Crystal & Symmetry & Functional & Remark & Result & experiment \\
\hline
θ-Al$_{2}$Cu & - & r2SCAN+D3 & - & isotropic modulus of rigidity 46.5 GPa; aggregate Young's modulus 124 GPa; Poisson's ratio (polycrystalline average) 0.329; single-crystal elastic constant C11 205 GPa; single-crystal elastic constant C12 86.4 GPa; single-crystal elastic constant C13 70.5 GPa & shear modulus 41.4 GPa (4.2 K, ultrasonic pulse-echo), Young's modulus 105 GPa (body-centred tetragonal), Poisson's ratio 0.34 \\
spinel Cr$_{2}$S$_{4}$Zn & - & r2SCAN+D4 & - & atomic volume 17.6 Å³/atom & volume 17.78 Å³/atom (diffraction) \\
stibnite Sb2S3 & Pnma & RPBE & it relaxed far from the starting structure; without LO-TO splitting & highest optical phonon frequency at Γ 343 cm-1 & - \\
half-Heusler LiNZn & - & hybrid DFT (HSE06) & - & atomic volume 9.6 Å³/atom & volume 9.67 Å³/atom (diffraction) \\
tetragonal DyO$_{4}$V & I4$_{1}$/amd & r2SCAN+D4 & - & single-crystal elastic constant C33 335 GPa; single-crystal elastic constant C44 50.3 GPa; single-crystal elastic constant C66 17.8 GPa & C66 15 GPa \\
3R-Cl$_{2}$Zr & R3m & B3LYP & it relaxed far from the starting structure & E$_{f}$ -1.84 eV per atom & Cl2Zr (phase not stated): formation enthalpy -502 kJ/mol (298.15 K) \\
alpha-OSn & P4/nmm & optB88-vdW & - & unit-cell parameter a 3.857 Å; c-axis length 4.931 Å & a = 3.81, c = 4.82 Å (B10 type) \\
orthorhombic GeP$_{4}$Rb$_{4}$Se$_{12}$ & Pca2$_{1}$ & MS2 & - & E$_{f}$ -0.59 eV per atom & - \\
tetragonal MnPt & P4/mmm & BLYP & - & spin moment per Mn atom 3.74 Bohr magnetons & ordered moment 4.3 μB (tetragonal, for Mn, 290 K) \\
cubic AsIn & F-43m & SCAN & - & atomic volume 28.3 Å³/atom & volume 27.79 Å³/atom (diffraction) \\
chalcopyrite AgGaS$_{2}$ & - & DFT (r2SCAN) & - & ε$_{s}$ 9.0 & static permittivity 8.37 (chalcopyrite) \\
alpha-IrLi$_{2}$O$_{3}$ & - & rev-vdW-DF2 & the same as without the splitting, since it is a metal in rev-vdW-DF2 & maximum phonon frequency at Γ with the non-analytical term correction 593 cm-1 & - \\
chalcopyrite As$_{2}$SnZn & - & RPBE & - & E$_{f}$ -0.17 eV per atom & formation enthalpy -58.6 kJ/mol \\
tetragonal NaO$_{10}$Te$_{4}$Y & P4$_{2}$/nbc & BLYP & - & unit-cell parameter a 9.227 Å; c-axis length 13.947 Å & a = 8.934, c = 13.485 Å (298 K, diffraction) \\
B1 BaTe & - & PBE0 & - & atomic volume 43.7 Å³/atom & volume 42.62 Å³/atom (diffraction) \\
monoclinic CoP$_{2}$ & P2$_{1}$/c & r2SCAN0 & - & atomic volume 12.6 Å³/atom & - \\
δ-H$_{2}$Ti & Fm-3m & vdW-DF-cx & - & total magnetic moment per atom 0.00 μ_B/atom & - \\
B20 GeRu & - & revPBE & - & unit-cell parameter a 4.912 Å & a = 4.85 Å (cubic) \\
H4B2O4 & P21/c & DFT (r2SCAN) & - & unit-cell parameter a 7.404 Å; length of lattice vector b 7.637 Å; c-axis length 7.079 Å; β angle 116.42 degrees & - \\
barringerite (Fe$_{2}$P) & - & rVV10 & - & isotropic modulus of rigidity 87.5 GPa; aggregate Young's modulus 230 GPa; Poisson's ratio (polycrystalline average) 0.313; single-crystal elastic constant C11 312 GPa; single-crystal elastic constant C12 128 GPa; single-crystal elastic constant C13 167 GPa & - \\
KAl3(SO4)2(OH)6 & R-3m & PBE+D3 & - & single-crystal elastic constant C33 72.2 GPa; single-crystal elastic constant C44 45.3 GPa; single-crystal elastic constant C66 68.5 GPa & - \\
yellow-phase CsSnI3 & Pnma & DFT (r2SCAN) & - & E$_{f}$ -1.07 eV per atom & - \\
cubic Laves phase Al$_{2}$La & - & optB88-vdW & - & bulk elastic modulus 67 GPa & bulk modulus 69 GPa \\
KFeO2 & Pbca & vdW-DF3-opt2 & - & E$_{f}$ -1.68 eV per atom & formation enthalpy -691 kJ/mol (298 K, thermochemical tables) \\